pyrope (Mg$_3$Al$_2$Si$_3$O$_{12}$), neutral aluminum on the silicon site, simulation box of 80 atoms by GGA-PBEsol -> net spin moment of the cell 1 μB, largest spin moment on one atom 0.081 μB
Sr$_2$Cu$_2$CoO$_2$S$_2$ [I4/mmm] by LDA -> density of states within about 0.4 eV of the Fermi level 0.415 states/eV per atom, spin polarisation near the Fermi level -67.79 %, largest spin moment on one atom 1.624 μB; vs measured: ordered moment 3.81 μB (for Co, powder neutron diffraction)
CdHfTiO$_5$ [Cmc2$_1$] by HSE -> median energy of the optical transitions 8.935 eV
CaV2O6 [C2/c] by WC (remark: doubtful: it includes the strain energy of another functional's geometry) -> formation energy -2.7 eV per atom; vs measured: CaV2O6 (C2/m): formation enthalpy -2330 kJ/mol (298 K)
NiCu$_2$Sn$_4$ [R$\bar{3}$m], (0001) slab, t$_{film}$ = 8.8 Å by r2SCAN+rVV10 -> theoretical band gap 0.0 eV
Zr2Ni4InGa [P-3m1], (10-10) surface, 10.8 Å film by GGA-PBEsol -> work function 3.9 eV
BaMgY$_2$O$_5$ [Immm], (100) slab, t$_{film}$ = 7.5 Å by HSE -> ionization energy 4.9 eV
NbSe2 [P63/mmc], Al substituting for Nb (site 1 of 2), 1 in 12 by r2SCAN+D3(BJ) -> density of states within about 0.4 eV of the Fermi level 0.581 states/eV per atom
Al$_6$P$_3$AsSb$_2$ [P3m1], silicon atom occupying an aluminum lattice site (site 4 of 6), sublattice concentration 1/18 by TASK (remark: doubtful) -> net spin moment of the cell 0.351 μB, largest spin moment on one atom 0.016 μB
CaLa$_5$ [P4/mmm] by MACE-MPA-0 (machine-learned potential) -> lowest optical phonon at the zone centre (negative if imaginary) 37.10 cm⁻¹
ordered PtS$_{0.8}$SeTe$_{0.2}$ [P3m1], neutral platinum vacancy (site 4 of 5), 45-atom host supercell, chemical potentials taken from the elemental phases by r2SCAN+D3(BJ) -> formation energy 3.5 eV
La3InO3 [C2/m], neutral C interstitial, 28-atom cell, from the pure elements by vdW-DF (remark: doubtful: it includes the strain energy of another functional's geometry) -> formation energy 1.3 eV